## BiSc2O2 (bismuth scandium oxide) [I4/mmm, no. 139]
r²SCAN results
formation energy per atom: -2.78 eV atom⁻¹

## Ta2Cr3B4 (tantalum chromium boride) [C2/m, no. 12]
r²SCAN results
bulk modulus: 247 GPa

## ScAu2Al [Fm-3m]
r²SCAN results
average volume per atom: 17.6 Å3/atom

## CaF2 [Fm-3m]
HSE06 results
theoretical Eg^dir: 9.72 eV
experiment: smallest direct gap = 11.7 eV (fluorite, single crystal, Γ15-Γ1 interband transition, above exciton peak, reflection spectra)

## intermetallic HfCoGa5 [P4/mmm, no. 123]
PBEsol+DMFT at 600 K with a fixed double counting, paramagnetic results
Eg (DMFT, paramagnetic): 0.0 eV
DMFT mass enhancement 1/Z: 1.10
Sommerfeld constant per formula unit calculated within DMFT: 6.1 mJ/(mol K²)
largest single-axis instantaneous local moment from dynamical mean-field theory: 1.34 μ_B
largest long-lived local moment along one axis in paramagnetic DMFT: 0.06 μ_B

## Zr2TaC2 (zirconium tantalum carbide) [C2/c, no. 15]
r2SCAN+DMFT at 600 K with a fixed double counting, paramagnetic results
Eg (DMFT, paramagnetic): 0.0 eV
DMFT mass enhancement 1/Z: 1.02
Sommerfeld constant per formula unit calculated within DMFT: 4.1 mJ/(mol K²)
largest single-axis instantaneous local moment from dynamical mean-field theory: 1.62 μ_B
largest long-lived local moment along one axis in paramagnetic DMFT: 0.07 μ_B

## Ca2GaGeN [P21/m]
HSE06 results
theoretical bandgap energy: 0.00 eV

## platinum diphosphide [C2/c, no. 15]
HSE06 results
formation energy per atom: -0.74 eV atom⁻¹

## TaFeGe (tantalum iron germanide) [Pnma, no. 62]
r²SCAN results
largest local moment: 2.51 μ_B
saturation magnetization: 0.00 T
magnitude of the spin polarisation P at the Fermi energy: 0.00 %
energy of the lowest non-ferromagnetic order relative to the ferromagnetic state: -43 meV per magnetic atom

## Co2MnGe (cobalt manganese germanide) [Pmn2_1, no. 31], double counting: fixed, bands: r2scan, kelvin: 600
r2SCAN+DMFT at 600 K with a fixed double counting results
minimum of the magnetic-ion character at the VBM and at the CBM (DMFT, 0 if gapless or if the gap is set by a wide band): 0.00 %
DMFT average long-lived local moment per Mn atom: 2.86 μ_B

## Rb2NaAlO3 (rubidium sodium aluminum oxide) [P-1, no. 2]
r2SCAN+rVV10 results
bulk modulus: 47 GPa

## BaSrInSbO6 [F-43m]
r²SCAN results
density ρ: 6.67 g/cc
decomposition energy (negative if stable): 24 meV per atom
cohesive energy: 4.97 eV atom⁻¹

## intermetallic RbGa3(001) slab [I-4m2, no. 119]
r²SCAN results
remark: may be polar
surface energy σ: 0.68 J/m²

## K2P (potassium phosphide) [R-3m, no. 166]
the RPA on formation and cohesion (on r2SCAN's orbitals) results
formation energy from exact exchange plus RPA correlation (EXX+RPA): -0.36 eV atom⁻¹

## perovskite VYO3 [Pnma, no. 62]
r2SCAN+U+rVV10 results
largest local moment: 1.52 μ_B
saturation magnetization: 0.42 T
energy of the lowest non-ferromagnetic order relative to the ferromagnetic state: 2 meV per magnetic atom
experiment: ordered moment = 1.72 μB (low-temperature perovskite phase (below 75 K), single crystal, for V, neutron diffraction magnetic refinement)

## BaMg2O3 [Immm], (001) surface
r²SCAN results
surface energy σ: 0.93 J/m²